Computed values

Q: What does LDA give for Ti3Ni2Cu (space group P-3m1, no. 164)?
A: The average DOS within approximately ±0.2 eV of the Fermi level is 1.299 states/eV per atom.

Task: estimate the SOGGA result for V5Mn4Cu (space group P4/mmm, no. 123).
Answer: average DOS within approximately ±0.2 eV of the Fermi level 0.565 states/eV per atom

Task: estimate the BLYP result for Ru3NiAl4 (space group Cmmm, no. 65) (+0.8% uniaxial deformation along [001]).
Answer: average DOS within approximately ±0.2 eV of the Fermi level 0.489 states/eV per atom

Task: estimate the r2SCAN+rVV10 result for Zr2FeGaC (space group P4/mmm, no. 123) (remark: not the ground state).
Answer: average DOS within approximately ±0.2 eV of the Fermi level 0.388 states/eV per atom, spin polarisation in the vicinity of the Fermi level 11.85 % and highest spin magnetic moment among all atomic sites 2.366 Bohr magnetons

Q: What does OFR2 give for ScMg5 (space group Cm, no. 8) (at 1 GPa)?
A: The average DOS within approximately ±0.2 eV of the Fermi level is 0.670 states/eV per atom.

Task: estimate the PBEsol result for MnPt5Sb (space group P4/mmm, no. 123) (in the MnCu5Sb lattice).
Answer: average DOS within approximately ±0.2 eV of the Fermi level 0.585 states/eV per atom, spin polarisation in the vicinity of the Fermi level 2.94 %, highest spin magnetic moment among all atomic sites 3.388 Bohr magnetons and orbital part of the moment on the most strongly magnetic element 0.057 Bohr magnetons

Task: estimate the OFR2 result for Pt3Al (space group Pmmn, no. 59).
Answer: average DOS within approximately ±0.2 eV of the Fermi level 0.842 states/eV per atom

Task: estimate the LAK result for TiSiGe (space group Fdd2, no. 43) ([100] axis strained by +3%, remaining dimensions unchanged).
Answer: average DOS within approximately ±0.2 eV of the Fermi level 0.328 states/eV per atom

Task: estimate the rVV10 result for rock salt TaC (space group Fm-3m, no. 225) (+1.6% (001) biaxial strain, out-of-plane dimension fixed).
Answer: average DOS within approximately ±0.2 eV of the Fermi level 0.331 states/eV per atom, average v_F 9.229 10⁵ m/s, energy relative to the unstrained structure 13.70 meV/atom and mean in-plane stress σ_∥ (positive = tensile) 12.10 GPa

Task: estimate the r2SCAN result for Pd3In (space group Pm-3m, no. 221) (-0.8% uniaxial deformation along [111]).
Answer: average DOS within approximately ±0.2 eV of the Fermi level 0.753 states/eV per atom, average v_F 3.709 10⁵ m/s, energy relative to the unstrained structure 0.562 meV/atom and σ_uniaxial (tensile > 0) -1.420 GPa

Q: What does PBEsol give for Sr2CuWO6 (space group I4/m, no. 87) ((100) in-plane biaxial strain of +0.75%)?
A: The average DOS within approximately ±0.2 eV of the Fermi level is 0.305 states/eV per atom, the energy relative to the unstrained structure is 0.786 meV/atom and the mean in-plane stress σ_∥ (positive = tensile) is 1.673 GPa.

Task: estimate the SG4 result for InAlPSb (space group P21/m, no. 11) (+2% (001) biaxial strain, out-of-plane dimension fixed).
Answer: average DOS within approximately ±0.2 eV of the Fermi level 0.344 states/eV per atom

Q: What does PBEsol give for Co4Ru3Al (space group Cm, no. 8)?
A: The average DOS within approximately ±0.2 eV of the Fermi level is 1.166 states/eV per atom, the spin polarisation in the vicinity of the Fermi level is -19.70 % and the highest spin magnetic moment among all atomic sites is 1.441 Bohr magnetons.

Task: estimate the r2SCAN result for Nb2Mo5 (space group C2/m) (-3% biaxial strain in the (001) plane).
Answer: average DOS within approximately ±0.2 eV of the Fermi level 0.499 states/eV per atom, energy relative to the unstrained structure 42.77 meV/atom and mean in-plane stress σ_∥ (positive = tensile) -14.43 GPa

Task: estimate the HSE06 result for TmMn2Ge2 (space group I4/mmm, no. 139).
Answer: average DOS within approximately ±0.2 eV of the Fermi level 0.371 states/eV per atom, spin polarisation in the vicinity of the Fermi level -30.97 % and highest spin magnetic moment among all atomic sites 3.601 Bohr magnetons
In experiments on it, the ordered moment is 6.63 μB (polycrystal, for Tm, 2 K, neutron powder diffraction).

Q: What does rVV10 give for UNTe (space group P4/nmm)?
A: The average DOS within approximately ±0.2 eV of the Fermi level is 1.362 states/eV per atom, the spin polarisation in the vicinity of the Fermi level is 97.16 % and the highest spin magnetic moment among all atomic sites is 1.201 Bohr magnetons.